Simulation summary

Task: estimate the PBE result for a two-dimensional (2D) nanosheet of ReSeTe.
Answer: average nearest-neighbour interatomic distance 2.591 Å, thickness d from the bottommost to the topmost atom 3.197 Å, cell parameter a 3.583 Å and ⟨dNN⟩ (Re site, 6-fold coordination) 2.616 Å

In the lab, unstrained AlFe (Pm-3m) shows an ordered moment of 0 μB (for Fe).
Task: estimate the PBE result for AlFe (Pm-3m, #221) (-2% uniaxial deformation along [001]).
Answer: electronic density of states near the Fermi level (within about 0.2 eV) 1.099 states/eV per atom, average vF 3.031 10⁵ m/s, near-EF spin polarization -78.00 %, highest spin moment of any atom 0.816 μ_B, strain-induced change in total energy 2.450 meV atom⁻¹ and axial stress under uniaxial loading (tensile positive) -3.090 GPa

Task: estimate the bond-order (force field) result for ordered Cd0.5Zn0.5Te (P-4m2, #115) (+2.4% (110) biaxial strain, out-of-plane dimension fixed).
Answer: strain-induced change in total energy 10.71 meV atom⁻¹ and mean in-plane stress (negative in compression) 2.201 GPa

As measured, CCoO3 (R-3c) has a density of 4.13 g/cm³ (sphaerocobaltite) and a = 4.662, c = 14.963 Å (calcite type).
Task: estimate the PBEsol result for CCoO3 (R-3c, #167).
Answer: ρ 4.393 g/cm^3, average nearest-neighbour interatomic distance 1.450 Å, cell parameter a 4.621 Å, c-axis length 14.59 Å and ⟨dNN⟩ (Co site, 6-fold coordination) 2.071 Å

Task: estimate the PBEsol result for a sheet of NaBiCl4 (+2% biaxial strain in its plane).
Answer: ionization potential 7.48 eV

Q: What does PET-MAD-S 1.6 (machine-learned potential) give for P4PdZn (Pc, #7) (-3% uniaxial deformation along [001])?
A: The atomic volume is 16.8 Å³ per atom.

Task: estimate the PBE result for BInLi3 (Pm-3m, #221).
Answer: ρ 2.994 g/cm^3, average nearest-neighbour interatomic distance 2.345 Å, cell parameter a 4.331 Å and ⟨dNN⟩ (Li site, 2-fold coordination) 2.165 Å

Q: What does r2SCAN+D3(BJ) give for a two-dimensional (2D) nanosheet of SbScSe2Te?
A: The computed smallest direct gap is 0.864 eV.